DFT results

Calculations on cubic ordered Sn0.625Si0.375 [#215] with PET-OMAD-S (machine-learned potential) yield a volume of 28.8 Å³ per atom.
Calculations on substitutional P on the Se site (P_Se) (site 5 of 5) in monoclinic Pt3SSe5 [#8] (1/15 substitution) with PET-OMAD-S (machine-learned potential) (remark: doubtful: it includes the strain energy of another functional's geometry) yield a substitution energy of 0.17 eV.
With MS2, we obtain for a sheet of VSSe [P63mc] (3 layers) (remark: doubtful) a work function of 5.54 eV.
Calculations on the hcp Zn (0001) surface [#194] (9.8 Å thick) with WC yield a calculated band gap of 0.00 eV. Measurements on bulk Zn (P63/mmc) find a band gap of 0 eV (a metal, no gap).
Calculations on trigonal NiTeSe [#156] with revPBE yield a density of states within about 0.2 eV of the Fermi level of 0.518 states/eV per atom and a mean Fermi velocity of 4.876 10⁵ m/s.
Calculations on CuAu-ordered In0.5Ga0.5P with PBEsol (remark: doubtful: it includes the strain energy of another functional's geometry) yield an energy of mixing from InP and GaP in the F-43m structure of 24.03 meV/atom.
Calculations on a neutral Ga vacancy (site 3 of 4) in Ga2AlAsSb2 [Cm] (36-atom cell, from the pure elements) with SevenNet-l3i5 (machine-learned potential) yield a formation energy of 1.40 eV.
With r2SCAN, we obtain for BaSrTiSnO6 [I-4] a shear modulus (Hill average) of 101.7 GPa, a Young's modulus (Hill average) of 254.7 GPa, a highest zone-centre vibration of the computed cell of 791.4 cm⁻¹, a Poisson's ratio (Hill average) of 0.252, a longitudinal speed of sound in a polycrystal of 7.029 km/s and a transverse speed of sound in a polycrystal of 4.046 km/s.
With SevenNet-l3i5 (machine-learned potential), we obtain for triclinic Ge3CSi16 [#1] a formation energy of 0.07 eV per atom.
With PET-OMat-S (machine-learned potential), we obtain for substitutional Zn on the Al site (Zn_Al) in tetragonal InGaAl2N4 [#111] (1/8 substitution) a substitution energy of 3.54 eV.
Calculations on the orthorhombic Pd4ZnAl (100) surface [#31] (6.1 Å thick) with PBEsol yield a density of states within about 0.2 eV of the Fermi level of 0.442 states/eV per atom.
With PBE, we obtain for zinc-blende Si0.5Ge0.5 [#216] an elastic Debye temperature of 453.8 K.
Calculations on monoclinic ZrAsPS6 [#6] with PET-OMAD-S (machine-learned potential) yield a bulk modulus of 18 GPa.
With LDA, we obtain for a sheet of tetragonal ordered Sn0.5Ge0.5S2 [#88] (2-layer) (remark: doubtful) a hole mass (harmonic mean over directions) of 0.733 m_e.
With PBEsol, we obtain for O3-type NaCrS2 a lattice constant a of 3.539 Å and a lattice constant c of 19.25 Å. Experiment gives it a = 3.55, c = 19.5 Å (caswellsilverite).
Calculations on a neutral Sn vacancy in Ba2ZrSnO6 [Fm-3m] (40-atom cell, from the pure elements) with MACE-MPA-0+D3(BJ) (machine-learned potential) yield a formation energy of 10.86 eV.
Calculations on the CuPt-ordered Ga0.5Al0.5As (11-20) surface (8.0 Å thick) with PET-OMAD-S+D3(BJ) (machine-learned potential) yield a surface energy of 0.99 J/m².
With PBE, we obtain for a sheet of HfSnSeSTe2 a work function of 5.53 eV.
Calculations on the monoclinic Na3WMo2O6 (100) surface [#12] (5.1 Å thick) with PBE yield a mean distance to the nearest neighbour of 2.056 Å, a distance between the film's outermost nuclei of 4.204 Å and a shortest distance between two atoms of 1.819 Å.
With PET-MAD-S 1.6 (machine-learned potential), we obtain for a neutral Mo-on-Ti antisite in TiMoTe4 [P-6m2] (under +1.5% of biaxial strain in the (0001) plane, 24-atom cell, from the pure elements) (remark: doubtful: it includes the strain energy of another functional's geometry) a formation energy of 1.48 eV.
Calculations on monoclinic Y2Sc2HfZrO10 [#8] with SevenNet-0 (machine-learned potential) yield a bulk modulus of 148 GPa.
Calculations on rhombohedral ordered Cd0.5Hg0.5S [#160] with PBEsol yield a lattice constant a of 4.147 Å, a lattice constant c of 20.25 Å, a density of 6.228 g/cm³, a mean distance to the nearest neighbour of 2.533 Å and a shortest distance between two atoms of 2.529 Å.
Calculations on the cubic ScPdZnAl (110) surface [#216] (4.5 Å thick) with LDA yield a work function of 3.66 eV.
With MACE-MPA-0 (machine-learned potential), we obtain for rhombohedral MgZnSiGeO6 [#146] a shear modulus (Hill average) of 83.82 GPa, a Young's modulus (Hill average) of 216.4 GPa, an elastic constant C11 of 365.4 GPa, an elastic constant C12 of 139.9 GPa, an elastic constant C13 of 74.56 GPa and an elastic constant C33 of 274.5 GPa.